Computed values

With r2SCAN+rVV10, we obtain for Ta3Bi5 (space group P4/mmm) a cell volume per atom of 28 A^3/atom. Calculations on AgNbO₄ (space group No. 1) with r2SCAN yield a cell volume per atom of 13 A^3/atom. With r2SCAN+D4, we obtain for Cd₂SeI₂ (space group No. 119) a cell volume per atom of 36 A^3/atom. Calculations on BaHg₂(AsO₄)₂ (space group No. 12) with r2SCAN yield a cell volume per atom of 17 A^3/atom. Calculations on Mg₄MnV₃(PO₄)₄(OH)F₃ (space group No. 1) with r2SCAN+U yield a cell volume per atom of 12 A^3/atom. With HSE06, we obtain for VO₂ (space group No. 227) a cell volume per atom of 22 A^3/atom. Experiment gives VO2 (P21/c) a volume of 9.79 Å³/atom (diffraction). Calculations on Sc₂Ag₃Ge₃ (space group No. 38) with r2SCAN yield a cell volume per atom of 18 A^3/atom. Calculations on In2SnTe (space group I-42d) with r2SCAN yield a cell volume per atom of 37 A^3/atom. Calculations on AlAsO₄ (space group No. 20) with HSE06 yield a cell volume per atom of 16 A^3/atom. Measurements on AlAsO4 (P3121) find a volume of 13.63 Å³/atom (293 K, diffraction). With r2SCAN, we obtain for GaHfN₂ (space group No. 8) a cell volume per atom of 12 A^3/atom. Calculations on CrAuAl₂ (space group No. 123) with r2SCAN yield a cell volume per atom of 15 A^3/atom. With r2SCAN+rVV10, we obtain for Sn2OS3 (space group P21/m) a cell volume per atom of 21 A^3/atom. With r2SCAN+U, we obtain for spinel CoO₂ a cell volume per atom of 10 A^3/atom. In experiments on CoO2 (Cm), the volume is 10.12 Å³/atom (diffraction). With r2SCAN, we obtain for BPO4 (space group C2221) a cell volume per atom of 10 A^3/atom. As measured, BPO4 (P3121) has a volume of 9.48 Å³/atom (diffraction). Calculations on Li₂IrTeSe₅ (space group No. 31) with r2SCAN yield a cell volume per atom of 22 A^3/atom. Calculations on LuGa₃O₆ (space group No. 61) with r2SCAN yield a cell volume per atom of 12 A^3/atom. Calculations on Zn₃NiTe₅ (space group No. 55) with r2SCAN+rVV10 yield a cell volume per atom of 26 A^3/atom. Calculations on PdIn₂Se₄ (space group No. 14) with r2SCAN+rVV10 yield a cell volume per atom of 27 A^3/atom. Calculations on Ta₃CoB₄ (space group No. 59) with r2SCAN yield a cell volume per atom of 10 A^3/atom. With r2SCAN, we obtain for Ca₂RuSbO₇ (space group No. 74) a cell volume per atom of 12 A^3/atom. Calculations on Sc₃Se₃S (space group No. 8) with r2SCAN+rVV10 yield a cell volume per atom of 22 A^3/atom. Calculations on TiBN₂ (space group No. 4) with r2SCAN yield a cell volume per atom of 9 A^3/atom. Calculations on FeV2S4 (space group C2/m) with r2SCAN yield a cell volume per atom of 17 A^3/atom. With r2SCAN+rVV10, we obtain for ZnGaTe₂I (space group No. 8) a cell volume per atom of 32 A^3/atom.